With PBEsol, we obtain for V2Co3Cu3 [C2/m] (-4.5% uniaxial strain along [001]) a maximum first-shell Co–neighbour separation r<sub>max</sub> of 2.600 Å.
With PBEsol, we obtain for AgZrSi<sub>2</sub> [P4/nmm] (+1.8% shear strain between [110] and [001]) a theoretical band-gap energy of 0.0 eV.
Calculations on Sc<sub>2</sub>NAs [P3m1] with PET-OMat-S (machine-learned potential) (remark: without LO-TO splitting) yield a highest optical phonon frequency at Γ of 515 cm⁻¹.
Calculations on AgY<sub>2</sub>KO<sub>4</sub> [C2/m] with PBE yield a theoretical E<sub>g</sub> (direct) of 2.596 eV.
Calculations on NiCoGeSi [Pmn2<sub>1</sub>] (-1.2% biaxial strain in the (001) plane) with PET-OMat-S (machine-learned potential) yield an E(ε) − E(0) of 2.895 meV/atom and an average in-plane normal stress (+ tensile, − compressive) of -3.102 GPa.
Calculations on ZnCdTe<sub>2</sub> [P-4m2] with PET-OMat-S (machine-learned potential) yield an atomic volume of 33 Å^3/atom.
With PBEsol, we obtain for SnLi<sub>3</sub>C<sub>2</sub> [Imm2] a theoretical band-gap energy of 0.3 eV.
With PBEsol, we obtain for NiCo<sub>2</sub>VSi<sub>2</sub> [P2<sub>1</sub>/m] (-0.5% uniaxial strain along [001]) a theoretical band-gap energy of 0.0 eV.
Calculations on GeSiO<sub>4</sub> [Cmmm] (on the lattice of SnSiO4) with PBEsol+U yield a theoretical E<sub>g</sub> (direct) of 1.119 eV.
Calculations on TiAl<sub>2</sub>Ba<sub>3</sub>O<sub>8</sub> [Cm] (+1% biaxial strain in the (001) plane, other dimensions held) with WC yield a theoretical band-gap energy of 2.4 eV.
Calculations on Li<sub>2</sub>SbNbO<sub>6</sub> [R-3] (-0.75% uniaxial strain along [0001]) with MACE-MPA-0 (machine-learned potential) yield an atomic volume of 11 Å^3/atom.
Calculations on YInSc<sub>2</sub>N<sub>4</sub> [P2/m] with PBEsol yield an orientationally averaged effective hole mass (harmonic average) of 0.383 m0.
With PET-OMAD-S+D3(BJ) (machine-learned potential), we obtain for In<sub>2</sub>TeSe [R3m] (remark: without LO-TO splitting) a highest optical phonon frequency at Γ of 214 cm⁻¹.
Calculations on Ge<sub>2</sub>Si<sub>3</sub> [C2/m] (-1% biaxial strain in the (001) plane) with GFN1-xTB (tight binding) (remark: doubtful: the gap is so narrow that the bands may be inverted) yield an effective mass of electrons of 0.33 m0.
Calculations on GeSi<sub>2</sub>N<sub>4</sub> [Pm] with HSE06@PBE yield a theoretical band-gap energy of 5.2 eV.
With PBE, we obtain for IrMo [P-6m2] an atomic volume of 15 Å^3/atom. Experimentally, IrMo (Pmma) has a volume of 14.64 Å³/atom (diffraction).
Calculations on Ga2PAs [Cm] (-2% biaxial strain in the (100) plane) with HSE06@PBE yield a theoretical band-gap energy of 1.7 eV. Experiment gives unstrained Ga2PAs (alloy, F-43m) a band gap of 2.0 eV (300 K).
With PBE+D3(BJ), we obtain for Zr<sub>2</sub>Hf<sub>3</sub>S<sub>5</sub>Te<sub>5</sub> [P3m1] (+1% biaxial strain in the (0001) plane) an E(ε) − E(0) of 1.664 meV/atom and an average in-plane normal stress (+ tensile, − compressive) of 1.165 GPa.
Calculations on Ga<sub>3</sub>In<sub>5</sub> [Pmmm] with PBE yield a density of states within about 0.2 eV of the Fermi energy of 0.425 states/eV per atom.
Calculations on ZnPdBaAs<sub>2</sub> [C2/m] (+1.6% biaxial strain in the (001) plane) with PBE yield an atomic volume of 23 Å^3/atom.
Calculations on Ta5SbAs3 [Cm] (+2% biaxial strain in the (001) plane) with CHGNet 0.3.0 (machine-learned potential) yield an E(ε) − E(0) of 3.613 meV/atom and an average in-plane normal stress (+ tensile, − compressive) of 1.465 GPa.
Calculations on zinc-blende InP [F-43m] (-1.2% biaxial strain in the (001) plane) with PBEsol yield an atomic volume of 25 Å^3/atom. In the lab, unstrained InP (F-43m) shows a volume of 25.03 Å³/atom (diffraction).
With PET-MAD-S 1.6 (machine-learned potential), we obtain for AlGaSb<sub>2</sub> [Cm] (Cm order with 39% unlike pairs) an atomic volume of 29 Å^3/atom.
Calculations on potassium hexafluorobismuthate (KBiF6) [No. 132] with PBEsol (remark: doubtful) yield an orientationally averaged effective hole mass (harmonic average) of 6.022 m0.
Calculations on 1T-SnSSe with PBE+D3(BJ) yield an elastic stiffness coefficient c<sub>44</sub> of 10.87 GPa.
With RPBE, we obtain for TiPbO<sub>2</sub>Se [P4mm] (remark: doubtful) an orientationally averaged effective hole mass (harmonic average) of 0.680 m0.
Calculations on CuLiS [P6<sub>3</sub>/mmc] (+2% biaxial strain in the (0001) plane) with r2SCAN yield a theoretical E<sub>g</sub> (direct) of 1.187 eV.
Calculations on Hf2Ti3CN4 [C2/m] (+1% biaxial strain in the (100) plane) with PET-OMat-S (machine-learned potential) yield an atomic volume of 11 Å^3/atom.
Calculations on ZrPbO<sub>3</sub> [P4mm] with HSE06@PBE yield a theoretical E<sub>g</sub> (direct) of 3.690 eV.
Calculations on SnTh [Pm-3m] with PBEsol+SOC yield an atomic volume of 28 Å^3/atom.
Calculations on Al<sub>2</sub>Cu<sub>4</sub>Ni [R3m] (+1.5% biaxial strain in the (0001) plane) with PBE yield an atomic volume of 13 Å^3/atom.
Calculations on TiMnO<sub>3</sub> [Imma] with PBEsol (remark: not the ground state) yield a max. atomic spin moment m<sub>s</sub> of 4.274 μ_B. As measured, TiMnO3 (R-3) has an ordered moment of 4.55 μB (for Mn, at 4.2 K, by neutron diffraction).